Simulation summary

With DFT-PBEsol, we obtain for BaMgCu in P4/nmm, tetragonal (ε_biax = +1% in the (001) plane) an atomic volume of 28.3 Å³/atom.
With PET-MAD-S 1.6 (machine-learned potential), we obtain for AuZn8 in I4/mmm a bulk elastic modulus of 85 GPa.
Calculations on V₂WMn₂ in R3̄m, rhombohedral with MACE-MPA-0 (machine-learned potential) yield an atomic volume of 13.0 Å³/atom.
Calculations on BiSF in P4/nmm, tetragonal with AM05 yield an atomic volume of 17.9 Å³/atom.
With DFT-PBEsol, we obtain for RaMnTeO₆ in P312, trigonal a formation energy from the elements of -1.89 eV/atom.
Calculations on Ta₃Ni in Pm3̄n, cubic with DFT-PBEsol yield a D(E) averaged from about 0.2 eV below to about 0.2 eV above EF of 0.987 states/eV per atom, a VRH shear modulus G of 102.8 GPa, a VRH Young's modulus of 266.5 GPa, an elastic modulus C11 of 437.2 GPa, an elastic modulus C12 of 108.8 GPa and an elastic modulus C44 of 74.38 GPa.
With DFT-PBEsol, we obtain for Ag₂SiS₃ in P2₁/c, monoclinic a directional harmonic mean hole mass ⟨1/mh*⟩⁻¹ of 1.619 m0.
With DFT-HSE06, we obtain for Rb4HfS4 in I-42m a unit-cell parameter a of 7.850 Å, a c of 13.47 Å, a volumetric mass density of 2.596 g/cm³ and a mean nearest-neighbour distance of 2.765 Å.
With DFT-HSE06, we obtain for NiAlAsSe in R3m, rhombohedral (in the ZnAlAsSe lattice) a calculated bandgap of 0.00 eV.
Calculations on C6H4ClNO in P21 with rVV10 yield an atomic volume of 11.4 Å³/atom.
Calculations on β-RbCuC₂ with DFT-PBEsol yield an optical absorption threshold at 10 per micron of 2.112 eV, a reflectance at 589 nm of 20.99 %, a 589 nm refractive index of 2.597, a k at 589 nm of 0.459, a 193 nm refractive index of 1.633 and a k at 193 nm of 0.505.
With r2SCAN+rVV10, we obtain for ZnS (zinc monosulfide) in Cmcm, orthorhombic an atomic volume of 18.4 Å³/atom. Measurements on ZnS (10-layer polytype, P63mc) find a volume of 19.76 Å³/atom (diffraction).
Calculations on HfCuSi in P6₃/mmc, hexagonal with DFT-r2SCAN yield a formation energy from the elements of -0.58 eV/atom.
Calculations on Cs₂CoF₅ in P4/mmm, tetragonal with DFT-PBEsol yield a D(E) averaged from about 0.4 eV below to about 0.4 eV above EF of 0.507 states/eV per atom, a VRH shear modulus G of 11.64 GPa, a VRH Young's modulus of 30.15 GPa, a highest spin moment of any atom of 2.992 μ_B and a Poisson's ratio νH in the Hill approximation of 0.295.
With rev-vdW-DF2, we obtain for 1T-tantalum disulphide in P3̄m1, trigonal a bulk elastic modulus of 49 GPa.
Calculations on Ba₂SrI₆ in P6̄2m, hexagonal (+0.8% axial strain in the [112̄0] direction) with DFT-HSE06 yield a calculated bandgap of 3.79 eV.
Calculations on BaP2O4H4 in Ccce (-1% uniaxial strain along [001]) with HSE06+D3(BJ) yield a calculated lowest direct bandgap of 6.775 eV and a directional harmonic mean hole mass ⟨1/mh*⟩⁻¹ of 1.470 m0.
Calculations on Ag₄Zn₃ in I4/mmm, tetragonal with DFT-PBEsol (remark: without LO-TO splitting) yield a top zone-centre optical mode of 176 cm^-1.
Calculations on C14H10N4O4 in P-1 (at 1 GPa) with rVV10 yield an electron effective mass of 3.31 m0.
With DFT-HSE06, we obtain for TaNb₂SiC₄ in P3m1, trigonal (30% unlike-species pairs, P3m1 ordering) a D(E) averaged from about 0.4 eV below to about 0.4 eV above EF of 0.334 states/eV per atom.
Calculations on SrCaAg₂AsP in P3̄m1, trigonal (ε_biax = +1.5% in the (0001) plane) with DFT-HSE06 yield a unit-cell parameter a of 4.513 Å, a c of 15.94 Å, a volumetric mass density of 5.307 g/cm³, a mean nearest-neighbour distance of 2.821 Å, a minimum first-shell coordination distance d_min of Sr of 3.311 Å and a longest center-to-vertex distance in the Sr coordination polyhedron of 3.398 Å.
Calculations on Nb₂Pt₃ in I4/mmm, tetragonal with DFT-PBEsol yield an atomic volume of 15.6 Å³/atom.
Calculations on MgMnSe₂ in P4̄m2, tetragonal (under biaxial strain of +2% in the (001) plane, other dimensions fixed) with mTASK yield a net magnetization of 1.25 μB/atom.
With TM, we obtain for CsMgBiBr₆ in P3̄1c, trigonal (remark: doubtful: it includes the strain energy of another functional's geometry) a formation energy from the elements of -1.44 eV/atom.